Simulation summary

Within CHGNet 0.3.0 (machine-learned potential), CrMoO6 (Imma) (at 4.5 GPa) is found to have an atomic volume of 13.5 Å3/atom.
rhombohedral KNbS3 (R3m) was studied in r2SCAN, where its atomic volume equals 23.9 Å3/atom.
Within PBE, orthorhombic BaSr2Ru3O9 (Cmmm) (-3% (100) biaxial strain) is found to have an atomic volume of 12.3 Å3/atom.
Within CHGNet 0.3.0 (machine-learned potential), spinel nickel cobalt sulphide (+1.5% (001) biaxial strain) is found to have an atomic volume of 14.6 Å3/atom.
orthorhombic TiO2 (titanium(IV) oxide) (Pnma) (+4.5% (010) biaxial strain) was studied in MACE-MPA-0 (machine-learned potential) (remark: doubtful), where its atomic volume equals 18.3 Å3/atom. Experiment gives unstrained TiO2 (P42/mnm) a volume of 10.39 Å³/atom (300 K, diffraction).
Within EAM (force field), Co2Pd (I4/mcm) is found to have an atomic volume of 13.6 Å3/atom.
Within GFN1-xTB (tight binding), hcp elemental ruthenium (P = 6 GPa) is found to have an atomic volume of 13.7 Å3/atom. In the lab, Ru (P63/mmc) at ambient pressure shows a volume of 13.57 Å³/atom (diffraction).
monoclinic NaSb (P2_1/c) (-2.4% (100) biaxial strain) was studied in r2SCAN, where its atomic volume equals 28.8 Å3/atom. When unstrained NaSb (P21/c) is measured, the volume is 29.80 Å³/atom (diffraction).
tetragonal ScMn5Sn2C2 (I4/mmm) (+1.5% (110) biaxial strain) was studied in PBE, where its atomic volume equals 14.4 Å3/atom.
Within PET-OMAD-S (machine-learned potential), tetragonal K2TaSbO6 (P4/mmm) (P = 4 GPa) is found to have an atomic volume of 12.4 Å3/atom.
Within PET-OMat-S (machine-learned potential), orthorhombic Nb3Ru6Co2Ni (Pmm2) (P = 4 GPa) is found to have an atomic volume of 13.8 Å3/atom.
Within SevenNet-0 (machine-learned potential), TiSiO4 (Cmmm) is found to have an atomic volume of 9.3 Å3/atom.